First-principles data

Within PBEsol+SOC, an As atom occupying an O lattice site (3-fold site) in M-yttrium orthotantalate (C2/c) (on 1 of 16 sublattice sites) (remark: doubtful: differences from other cells or methods may come from unequal k-meshes, smearings or other settings) is found to have a maximum atom-resolved spin moment of 0.239 μ_B. Within LC-ωPBE, a Cr atom occupying a Se lattice site (site 1 of 3) in zirconium triselenide (P2_1/m) (on 1 of 24 sublattice sites) is found to have a maximum atom-resolved spin moment of 3.596 μ_B. Cs4RhO4(1 0 0) surface (I4/m) (12.9 Å thick) was studied in sX-LDA (remark: not the ground state), where its maximum atom-resolved spin moment equals 1.825 μ_B. Within HISS, ilmenite nickel titanium oxide (R-3) (remark: not the ground state) is found to have a maximum atom-resolved spin moment of 1.768 μ_B. When NiTiO3 (R-3) is measured, the ordered moment is 2.3 μB (for Ni, neutron diffraction). Fr2Ni3S4(1 1 0) surface (Fmmm) (5.1 Å thick) was studied in HSE06, where its maximum atom-resolved spin moment equals 0.833 μ_B. CrAlF6 (R-3) was studied in PBEsol+U, where its maximum atom-resolved spin moment equals 2.940 μ_B. Within r2SCAN, ReCr2O6 (P4_2/mnm) is found to have a maximum atom-resolved spin moment of 2.533 μ_B. In experiments on ReCr2O6 (P42/mnm), the ordered moment is 1.63 μB (for Cr, 2 K, neutron powder diffraction). YCuF6 (R-3) was studied in r2SCAN+D3(BJ), where its maximum atom-resolved spin moment equals 1.264 μ_B. KMoPO5Cl (P4/nmm) was studied in r2SCAN+rVV10, where its maximum atom-resolved spin moment equals 0.496 μ_B. When KMoPO5Cl (C2/m) is measured, the ordered moment is 0.54 μB (for Mo, 1.5 K, neutron powder diffraction). ScCo(1 1 0) surface (Pm-3m) (6.5 Å thick) was studied in r2SCAN, where its maximum atom-resolved spin moment equals 1.445 μ_B. A P atom occupying an O lattice site in NaCl-type barium monoxide (on 1 of 16 sublattice sites) was studied in r2SCAN (remark: doubtful), where its maximum atom-resolved spin moment equals 0.583 μ_B. Within BEEF-vdW, neodymium metaborate (C2/c) is found to have a maximum atom-resolved spin moment of 2.839 μ_B.